First-principles data

Formula  Symmetry  System  Method  Result  expt.
NiTi2S4  C2/m, monoclinic  -  DFT-r2SCAN  mean atomic volume 16.3 Å3/atom  -
CrTaO2(OH)4  P1  -  DFT-r2SCAN  ρ 5.10 g/cm³; decomposition energy ΔEd (compound minus competing phases) 49 meV atom⁻¹; cohesive energy 5.04 eV atom⁻¹  -
LiHg3  P6_3/mmc, hexagonal  -  DFT-r2SCAN  mean atomic volume 21.5 Å3/atom  -
K2CuFeO4  R-3m, rhombohedral  -  r2SCAN+U  mean atomic volume 12.2 Å3/atom  -
Sc2Os3Si  P6_3/mmc, hexagonal  -  DFT-r2SCAN  total magnetic moment per atom 0.25 μ_B/atom  -
Li5Ni2NbO8  P2/c  -  DFT-r2SCAN  mean atomic volume 8.8 Å3/atom  -
Pb3W2Tc2O13  Cm, monoclinic  -  r2SCAN+U  ρ 8.09 g/cm³  -
Cs3IO(IO3)2  P1, triclinic  -  r2SCAN+rVV10  ρ 5.05 g/cm³; cohesive energy 3.12 eV atom⁻¹  -
KLiS  P-6m2, hexagonal  -  DFT-PBE  mean atomic volume 23.4 Å3/atom  -
Y2FeSi2  C2/m, monoclinic  -  DFT-r2SCAN  ΔHf -0.69 eV atom⁻¹  -
Cs2NaAcI6  C2/m, monoclinic  -  DFT-HSE06  calculated minimum direct band gap 4.50 eV  -
NaLaFe2O6  Fm-3m  -  DFT-r2SCAN  ΔHf -2.14 eV atom⁻¹  -
LiMnTe2  P-3m1, trigonal  -  DFT-r2SCAN  maximum local moment m_max 4.15 Bohr magnetons; magnetization 0.49 T; absolute spin polarisation at the Fermi level 99 %; FM stabilisation energy against the most favourable competing order 39.1 meV per magnetic atom  -
NH4PBr4  P-1, triclinic  -  r2SCAN+D4  ρ 2.71 g/cm³  -
Nb2VO4  P-3m1, trigonal  -  DFT-HSE06  calculated energy band gap 0.79 eV  -
Ti2TaN3  Immm  -  DFT-r2SCAN  mean atomic volume 9.9 Å3/atom  -
Sc2RuCd  P4/mmm, tetragonal  -  DFT-r2SCAN  ρ 6.57 g/cm³; cohesive energy 4.40 eV atom⁻¹; total DOS at the Fermi energy 0.52 per eV per atom  -
LiCaVO4  Cc  -  r2SCAN+rVV10  mean atomic volume 12.2 Å3/atom  -
Cs2NaIrI6  Fm-3m, cubic  -  G0W0@r2SCAN (with r2SCAN's spin-orbit coupling added)  calculated lowest direct energy gap at the G0W0 level including spin–orbit interaction 2.19 eV; smallest vertical gap minus band gap by single-shot GW including spin-orbit effects 0.00 eV  -
Ra2NiFeO6  R-3m  -  DFT-r2SCAN  mean atomic volume 13.3 Å3/atom  -
LiMn2AsO6  R3, rhombohedral  -  r2SCAN+U  ρ 4.76 g/cm³  -
NaSrIn8  P4/mmm, tetragonal  -  DFT-r2SCAN  mean atomic volume 28.9 Å3/atom  -
Ba2Sc4Ac2O11  Pmmm  -  DFT-PBE  ΔHf -3.32 eV atom⁻¹  -
Hf4TaNb3O18  P1, triclinic  ISPIN = 1  r2SCAN+rVV10  calculated energy band gap 2.97 eV  -
GdYB4C4  P4/m, tetragonal  -  DFT-r2SCAN  total magnetic moment per atom 0.71 μ_B/atom  -
Ti2TaB6  P6/mmm, hexagonal  -  DFT-PBE  total magnetic moment per atom 0.00 μ_B/atom  -
LaCl3 (lanthanum chloride)  P6_3/mmc, hexagonal  -  DFT-HSE06  calculated minimum direct band gap 5.27 eV  LaCl3 (P63/m): band gap 7.0 eV
Mn2TeO6  P312, trigonal  -  r2SCAN+rVV10  maximum local moment m_max 4.18 Bohr magnetons; magnetization 0.00 T; FM stabilisation energy against the most favourable competing order -7 meV per magnetic atom  -
Cs2TlSbCl6  C2/m, monoclinic  -  r2SCAN+rVV10  total magnetic moment per atom 0.00 μ_B/atom  -
Gd3BrCl5  P-3m1, trigonal  -  r2SCAN+rVV10  total magnetic moment per atom 2.67 μ_B/atom  -
CdNiF4  P2_1/c, monoclinic  -  r2SCAN+U  calculated minimum direct band gap 3.67 eV  -
Fe3Ir3Ga2  R-3m, rhombohedral  double counting: fixed, kelvin: 600  PBEsol+DMFT at 600 K with a fixed double counting, paramagnetic  gap in the paramagnetic DMFT spectral function 0.0 eV; maximum single-axis long-lived local moment of the paramagnetic phase from DMFT 2.7 Bohr magnetons; largest unscreened (instantaneous) local moment along one axis within DMFT 2.88 Bohr magnetons  -